First-principles data

Task: estimate the revM11 result for rhombohedral B₆CaO₁₂Pb₂ [R3̄].
Answer: calculated VBM–CBM gap 10.75 eV

Q: What does GGA-PBEsol give for tetragonal SSeTe₂Zn₄ [I4̄]?
A: The calculated VBM–CBM gap is 1.28 eV.

Q: What does r2SCAN+SOC give for tetragonal Si₂V [I4/mmm]?
A: The calculated VBM–CBM gap is 0.00 eV.
Measurements on Si2V (P6222) find a band gap of 0 eV (a metal, no gap).

Q: What does DD-RSH-CAM give for rhombohedral NiO₆Y₂Zn [R3̄]?
A: The calculated VBM–CBM gap is 3.33 eV.

Task: estimate the GGA-PBEsol result for tetragonal O₃SrTi [I4/mcm].
Answer: calculated VBM–CBM gap 1.97 eV
Experimentally, O3SrTi (I4/mcm) has a band gap of 3.26 eV (perovskite, single crystal, 3 K, optical absorption).

Q: What does LDA give for thiourea phase I (CH₄N₂S) (at 2 GPa)?
A: The calculated VBM–CBM gap is 3.03 eV.

Task: estimate the r²SCAN result for Cu2ZnSiS3Te [P1].
Answer: calculated VBM–CBM gap 0.88 eV

Task: estimate the evGW@r2SCAN result for cubic Cl₆Rb₂Re [Fm3̄m].
Answer: calculated VBM–CBM gap 4.72 eV

Task: estimate the GGA-PBEsol result for a sheet of SnO.
Answer: calculated VBM–CBM gap 2.98 eV

Q: What does GGA-PBEsol give for orthorhombic Ba₄I₅Sb [Immm] (on the lattice of Ba4AsI5)?
A: The calculated VBM–CBM gap is 1.10 eV.

Task: estimate the GGA-PBEsol result for Ru2BiO6 [P-31m] (+1% biaxial strain in the (0001) plane).
Answer: calculated VBM–CBM gap 0.00 eV

Q: What does HSE12s give for cubic IrPd₃ [Pm3̄m] (on the lattice of IrRh3)?
A: The calculated VBM–CBM gap is 0.00 eV.

Task: estimate the LAK result for orthorhombic Bi₂Se₃ [Pnma] (+1.5% biaxial strain in the (001) plane).
Answer: calculated VBM–CBM gap 1.41 eV
In the lab, unstrained Bi2Se3 (tetradymite, R-3m) shows a band gap of 0.27 eV (298 K).

Task: estimate the GW (G0W0@HSE06) result for monoclinic Pt₂Se₆Zr [C2/m] (-1.2% biaxial strain in the (001) plane).
Answer: calculated VBM–CBM gap 1.28 eV

Q: What does HSE12s give for K2Li2SrP2 [R-3m] (-1% biaxial strain in the (0001) plane)?
A: The calculated VBM–CBM gap is 0.00 eV.

Q: What does HSE12s give for kesterite Cu2ZnGeS4 [I-4]?
A: The calculated VBM–CBM gap is 2.34 eV.
When Cu2ZnGeS4 (I-4) is measured, the band gap is 2.07 eV (300 K, optical transmission).

Task: estimate the HSE result for cubic Cs₃HO₄S [P4̄3m] (-1% uniaxial strain along [111]).
Answer: calculated VBM–CBM gap 3.86 eV

Task: estimate the r2SCANh result for orthorhombic Bi₂O₆W [Aea2].
Answer: calculated VBM–CBM gap 3.43 eV

Q: What does PBEsol+DMFT give for Mg7MnO8 [P4/mmm] (+1% uniaxial strain along [110], other dimensions held)?
A: The calculated VBM–CBM gap is 3.66 eV.

Q: What does BEEF-vdW give for monoclinic Cu₂Fe [P2₁/m] (on the lattice of FeIr2)?
A: The calculated VBM–CBM gap is 0.00 eV.

Task: estimate the r2SCAN+rVV10 result for CrRhPtPd [P4mm].
Answer: calculated VBM–CBM gap 0.00 eV

Q: What does HSE give for tetragonal GeRa₂SiSr₂ [P4̄m2] (on the lattice of Ba2Sr2SiGe)?
A: The calculated VBM–CBM gap is 0.41 eV.

Q: What does r²SCAN give for hexagonal CuPd₅ [P6̄m2]?
A: The calculated VBM–CBM gap is 0.00 eV.

Q: What does r²SCAN give for monoclinic GeMo₂Si₃V₄Zr₂ [C2] (on the lattice of Zr2Ta4Mo2Si3Ge)?
A: The calculated VBM–CBM gap is 0.00 eV.